First-principles data

Co₄Ga₃V [Cmcm] by r2SCAN => cell volume per atom 11.7 Å3/atom
CmS₂ [P2₁/m], +1.6% strain applied along the [001] axis by PBEsol => cell volume per atom 19.7 Å3/atom
LaNbS4 [I41/a] by r2SCAN => cell volume per atom 25.0 Å3/atom
InBiS2 [C2/m] by PBEsol => cell volume per atom 25.2 Å3/atom
Al₄GeSnTe₂ [I4̄] by PBEsol => cell volume per atom 28.3 Å3/atom
AlMg₂Ni₂ [Immm] by MACE-MPA-0 (machine-learned potential) => cell volume per atom 15.6 Å3/atom
CoPtNi2Si5 [P3m1] by r2SCAN+rVV10 => cell volume per atom 13.2 Å3/atom
zirconium titanate (ZrTiO₄) [P2/c], -1% equibiaxial strain in (010) by r2SCAN => cell volume per atom 10.5 Å3/atom
Cd₂Cu₃Ni₃ [Pmmm] by r2SCAN+rVV10 => cell volume per atom 12.8 Å3/atom
B₂Ni₃Pd₂ [C2/m] by r2SCAN => cell volume per atom 10.3 Å3/atom
Pt₃Rh [Pm3̄m], -1.2% equibiaxial strain in (001) by r2SCAN => cell volume per atom 14.8 Å3/atom
CO2 [Pa-3], at 4 GPa by LDA => cell volume per atom 10.7 Å3/atom [experiment: CO2 (Pa-3) at ambient pressure: volume 14.82 Å³/atom (150 K, diffraction)]
AlAs₄In₆N₃ [R3m] by r2SCAN => cell volume per atom 17.6 Å3/atom
CuGeZr [P4/nmm] by BLYP => cell volume per atom 17.4 Å3/atom
Ag₂Au₂Sn₃ [Amm2] by PET-OMat-S (machine-learned potential) => cell volume per atom 22.9 Å3/atom
Nb₇Ta₃ [C2/m], +0.5% equibiaxial strain in (010) by PET-MAD-S 1.6 (machine-learned potential) => cell volume per atom 18.3 Å3/atom
Mn₃RuV₄ [Pmmm] by MS-PBEl => cell volume per atom 12.2 Å3/atom
Al₂CoTi₂ [R3m] by SevenNet-0 (machine-learned potential) => cell volume per atom 15.4 Å3/atom
MgPb₃SnTe₅ [R3m], R3m chemical order, 29% hetero-pairs by PBEsol => cell volume per atom 31.4 Å3/atom
W2MoSe6 [P-6m2], -1.5% biaxial strain in the (0001) plane by HSE06+D3 => cell volume per atom 20.3 Å3/atom
Co₄NiRuTi₂ [R3̄m] by r2SCAN (remark: doubtful) => cell volume per atom 12.5 Å3/atom
BiCa₂Cu₂Sb [P4̄m2] by PBEsol => cell volume per atom 22.9 Å3/atom
Cd₄Hg₂S₃Se₃ [P3m1] by PBEsol => cell volume per atom 26.7 Å3/atom
AuIn₂ [Pnma], +1% equibiaxial strain in (010) by r2SCAN => cell volume per atom 22.7 Å3/atom [experiment: unstrained AuIn2 (Fm-3m): volume 22.91 Å³/atom (diffraction)]
SrCaPd2Al4Si2 [C2], +2.4% biaxial strain in the (100) plane by HSE06 => cell volume per atom 19.6 Å3/atom
C₂GaNiV₄ [P6̄m2] by PBEsol => cell volume per atom 11.1 Å3/atom
CoGdGe₃ [I4mm] by PBEsol => cell volume per atom 17.3 Å3/atom
bixbyite In2O3 [Ia-3], -0.75% biaxial strain in the (111) plane by r2SCAN => cell volume per atom 13.1 Å3/atom [experiment: unstrained In2O3 (Ia-3): volume 12.94 Å³/atom (diffraction)]
Rh2Cu3Pt3 [C222] by PBEsol => cell volume per atom 13.4 Å3/atom
Zr2Mo2CrC5 [R3m] by PBEsol => cell volume per atom 10.7 Å3/atom
BaPtBiO6 [P312] by SevenNet-l3i5 (machine-learned potential) => cell volume per atom 17.1 Å3/atom
SSe₇V₄ [P3m1], treated as non-magnetic by rVV10 => cell volume per atom 20.2 Å3/atom